According to r2SCAN, InP has a cell volume per atom of 26 Å³/atom. Experiment gives it a volume of 25.27 Å³/atom (diffraction).

At the r2SCAN level, B2IrLaRu (space group I-4m2) shows a cell volume per atom of 16 Å³/atom.

At the HISS level, BiIn2LaTe4 (space group P2/m) (+3.6% biaxial strain in the (001) plane) shows a cell volume per atom of 37 Å³/atom.

At the PBEsol level, KRbO2 (space group Imm2) shows a cell volume per atom of 20 Å³/atom.

According to PET-OMat-S (machine-learned potential), Ba2Au4AlGaGe2 (space group C222) has a cell volume per atom of 24 Å³/atom.

According to PET-OMat-S (machine-learned potential), SrSnO3 (space group C2/m) has a cell volume per atom of 15 Å³/atom. In experiments on SrSnO3 (Pnma), the volume is 13.07 Å³/atom (diffraction).

At the vdW-DF3-opt1 level, GaNTi6 (space group R-3) shows a cell volume per atom of 15 Å³/atom.

At the PET-OMat-S (machine-learned potential) level, Cd4SSe5Zn2 (space group P3m1) shows a cell volume per atom of 27 Å³/atom.

At the PBEsol level, TaGeSi (space group C2/m) shows a cell volume per atom of 15 Å³/atom.

According to r2SCAN+D3(BJ)-ATM, CaH6Mg2 (space group P4/mmm) has a cell volume per atom of 12 Å³/atom.

According to rVV10, GaGeTe (space group C2/m) (remark: doubtful: it relaxed to a cell whose proportions differ from the given one's by over 8%) has a cell volume per atom of 29 Å³/atom.

According to MS-PBEl, Ta5Mo (space group P4/mmm) has a cell volume per atom of 17 Å³/atom.

At the GFN1-xTB (tight binding) level, AlAs (space group P4_2/mnm) (-1.2% uniaxial strain along [110]) shows a cell volume per atom of 23 Å³/atom. Measurements on unstrained AlAs (F-43m) find a volume of 22.67 Å³/atom (diffraction).

According to MACE-MPA-0 (machine-learned potential), AuBr6Cs2Cu (space group I4/mmm) has a cell volume per atom of 36 Å³/atom.

According to r2SCAN, KRbI2O6 (space group Pm) has a cell volume per atom of 18 Å³/atom.

At the r2SCAN level, ZrSi3C4 (space group P-4m2) shows a cell volume per atom of 12 Å³/atom.

According to MACE-MPA-0 (machine-learned potential), MgCd3Te4 (space group P3m1) (+1% uniaxial strain along [1-100]) has a cell volume per atom of 36 Å³/atom.

According to PBEsol, Cl6LiRbTe (space group P312) has a cell volume per atom of 31 Å³/atom.

At the HSE06 level, SrAg2Se2 (space group I4/mmm) shows a cell volume per atom of 24 Å³/atom.

According to LDA, FeB (space group P-6m2) has a cell volume per atom of 8 Å³/atom. Measurements on FeB (Pnma) find a volume of 8.23 Å³/atom (300 K, diffraction).

At the PBEsol level, Cu2MgS3SiTe (space group Cm) shows a cell volume per atom of 20 Å³/atom.

At the PBEsol level, Cd2MgSeTe2 (space group P3m1) shows a cell volume per atom of 32 Å³/atom.

According to SevenNet-l3i5 (machine-learned potential), Al3AsGaN2P (space group Cm) has a cell volume per atom of 16 Å³/atom.

According to r2SCAN, ordered Ga0.8Al0.2P0.2As0.8 (space group R3m) (-1.5% biaxial strain in the (0001) plane) has a cell volume per atom of 22 Å³/atom.